Computed values

rev-vdW-DF2 gives the (010) surface of Mg2ZnTe3 [Cc] (13.4 Å film) (remark: doubtful: it includes the strain energy of another functional's geometry) a surface energy of 0.41 J/m². PBEsol gives V_O^{0} in Ra2LaOsO6 [Fm-3m] (calculated in a cell of 30 atoms) (remark: not the ground state; doubtful: the cell isn't fully relaxed) a density of states within about 0.4 eV of the Fermi level of 0.277 states/eV per atom, a spin polarisation near the Fermi level of -47.59 %, a net spin moment of the cell of 8.998 μB and a largest spin moment on one atom of 1.491 μB. r2SCAN gives ordered Mg0.75Hg0.25Se [Cm] a volume of 27.1 Å³ per atom. r2SCAN predicts that Hf8CN5 [Cm] has a density of states within about 0.4 eV of the Fermi level of 0.449 states/eV per atom. optB86b-vdW gives a thin (0001)-oriented layer of RuIr2Co2 (around 10 Å in thickness, indices relative to the ordered structure's axes, outermost Ir exchanged for Rh) a work function of 5.35 eV. HSE06 gives V_Sr^{0} in SrLaRu2Ge2 [P4mm] (24-atom host supercell, chemical potentials taken from the elemental phases) (remark: doubtful: it includes the strain energy of another functional's geometry) a formation energy of 1.99 eV. PBEsol gives the (110) facet of CaYPt2 [P4/mmm] (4.9 Å slab) a work function of 2.94 eV. r2SCAN predicts that the (001) surface of LaIr4Ge6 [I-42m] (8.9 Å film) has a mean distance to the nearest neighbour of 2.504 Å, a distance between the film's outermost nuclei of 8.309 Å and a shortest distance between two atoms of 2.402 Å. r2SCAN gives LaZrNbN3 [P2_1/m] a shortest distance between two atoms of 2.146 Å. When MgV2O4 (Fd-3m) is measured, the ordered moment is 0.47 μB (for V, the component along c, at a low temperature, by neutron diffraction, on a single crystal). HSEsol gives spinel MgV2O4 (remark: not the ground state) a largest spin moment on one atom of 1.862 μB. r2SCAN+SOC predicts that a neutral Mo-on-Hf antisite in Hf2Mo4CN5 [C2] (36-atom cell, from the pure elements) (remark: doubtful: it includes the strain energy of another functional's geometry) has a formation energy of 1.68 eV. MACE-MPA-0 (machine-learned potential) gives Li2H2Zn2C2SeO7 [Pm] (pair in the middle configuration) an interaction energy of the pair (negative for attraction) of -0.061 eV. HSE06+D3 gives HfZrS2Se2 [P21/m] a lattice constant a of 6.399 Å, a lattice constant b of 3.697 Å and a lattice constant c of 12.46 Å. rev-vdW-DF2 predicts that Ni5AlSeS [Cmcm] has a formation energy of -0.47 eV per atom. PET-OMat-S (machine-learned potential) gives RuPtNiAl3 [P4mm] a lowest optical phonon at the zone centre (negative if imaginary) of 91.84 cm⁻¹. PBEsol+DMFT gives A15 V3Sn [Pm-3n] a largest lasting moment of a d shell in the paramagnet of 0.393 μB and a largest instantaneous moment of a d shell of 1.961 μB. PBEsol gives Si_Hg^{0} in Tl2HgSiSe4 [I-42m] (32-atom host supercell, chemical potentials taken from the elemental phases) a formation energy of 0.91 eV. SCAN+rVV10 gives the (10-10) facet of CuSe2 (copper diselenide) [P6_3/mmc] (9.8 Å slab) (remark: doubtful: it includes the strain energy of another functional's geometry) a surface energy of 0.34 J/m². HSEsol gives Ni2MnFe [C2] (remark: doubtful: it includes the strain energy of another functional's geometry) an energy of mixing from NiFe and NiMn in the P2/m structure of -1.148 meV/atom. HSE06 predicts that Ti2VS3 [P6322] has a density of states within about 0.4 eV of the Fermi level of 0.455 states/eV per atom. SevenNet-0 (machine-learned potential) gives the (100) surface of Sc2InN3 [P4/nmm] (9.6 Å film) a surface energy of 1.80 J/m². PBEsol+DMFT gives Ru_Rh in MnRhP [P31m] (site fraction 1/9) a largest lasting moment of a d shell in the paramagnet of 3.198 μB and a largest instantaneous moment of a d shell of 3.423 μB. HISS gives the (11-20) facet of ordered K2.5Li0.5Sb [R-3m] (11.9 Å slab) an electron affinity of 2.16 eV. PBEsol+DMFT gives the (110) facet of CsVS3 [P-1] (9.9 Å slab) a largest lasting moment of a d shell in the paramagnet of 0.669 μB and a largest instantaneous moment of a d shell of 1.848 μB. r2SCAN gives V_Zr^{0} in Zr4AuGa [P4/mcc] (calculated in a cell of 24 atoms) a density of states within about 0.4 eV of the Fermi level of 1.034 states/eV per atom. r2SCAN predicts that Sr2In3GaO8 [R-3m] (remark: doubtful) has a hole mass (harmonic mean over directions) of 1.951 m_e. In the lab, undoped BaTiO3 (P4mm) shows a band gap of 3.25 eV. HSE06 predicts that Ru substituting for Ti in rhombohedral BaTiO3 [R3m] (1 in 9) (remark: doubtful) has a calculated widest gap near the Fermi level of 1.634 eV. PBEsol gives P_Te in Sc5Si2Te [Fmmm] (site fraction 1/4) a substitution energy of -0.28 eV. MACE-MPA-0 (machine-learned potential) gives IrCo7Ni2 [C2/m] a formation energy of 0.04 eV per atom. PBEsol gives S substituting for P in BaPt2P [I41/amd] (1 in 8) a substitution energy of -0.19 eV. optPBE-vdW predicts that Co2Cu5 [R-3m] (remark: doubtful: it includes the strain energy of another functional's geometry) has a formation energy of 0.05 eV per atom. mBEEF predicts that V_Al^{0} (4-fold site) in Al4Ta2C5 [C2/m] (33-atom host supercell, chemical potentials taken from the elemental phases) (remark: doubtful: it includes the strain energy of another functional's geometry) has a formation energy of 4.70 eV.